Computed values

Y$_2$ZnO$_4$ [C2/m], point defect Ga$_{Zn}$, 1/4 substitution / HSE / lattice constant a 13.24 angstrom / b lattice parameter 3.609 angstrom / unit-cell parameter c 9.592 angstrom / ⟨d⟩ from the doped site to its 2 NNs 1.812 angstrom / per-atom volume change ΔV/V$_0$ 0.649 %
LiBaP [P$\bar{6}$m2], point defect V$_{Li}^{×}$, periodic cell with 54 atoms / DD-PBE0 (remark: doubtful) / net magnetic moment of the simulation cell (spin only) 1 μB
CaLaAuSn [F$\bar{4}$3m], point defect Ca$_{Sn}^{×}$, relative to the pure elements, supercell of 32 atoms / AM05 (remark: doubtful: it includes the strain energy of another functional's geometry) / formation enthalpy 1.8 eV
GeSi$_2$ [P6$_3$/mmc] / r²SCAN / lattice constant a 3.880 angstrom / unit-cell parameter c 19.25 angstrom
InGa2Y3N6 [Amm2] / r²SCAN / calculated bandgap 0.0 eV
LaAuO$_3$ [P2$_1$/m], point defect V$_{O}^{×}$ (4-fold site), relative to the pure elements, supercell of 30 atoms / MACE-MPA-0 (machine-learned potential) / formation enthalpy 2.6 eV
CuAu-ordered CuInS$_2$ / r²SCAN / lattice constant a 3.932 angstrom / unit-cell parameter c 5.488 angstrom; vs expt.: a = 3.932, c = 5.498 Å (single crystal, single-crystal X-ray diffraction)
La$_3$Te$_4$ [I$\bar{4}$3d], point defect Se$_{Te}$, 1/16 substitution / GGA-PBEsol / substitution energy E$_{sub}$ -0.6 eV
TaFe (110) surface [Pm$\bar{3}$m], 8.6 Å thick film / GGA-PBEsol / avg. NN distance r$_{NN}$ 2.525 angstrom / distance between the top and bottom atomic planes of the slab 6.454 angstrom / min. internuclear distance 2.440 angstrom
Ca$_2$AuCuP$_2$ [P$\bar{6}$m2], point defect Au$_{Ca}^{×}$, relative to the pure elements, supercell of 24 atoms / GGA-PBEsol / formation enthalpy 3.3 eV
CaBSi [P$\bar{6}$m2], point defect C$_{B}$, with 8.33% carbon / rMS-RPBEl / electronic density of states near the Fermi level (within about 0.4 eV) 0.300 states/eV per atom
TiSe$_2$ [P6$_3$/mmc] / r2SCAN+rVV10 / calculated bandgap 0.0 eV; vs expt.: TiSe2 (P-3m1): band gap = 0.07 eV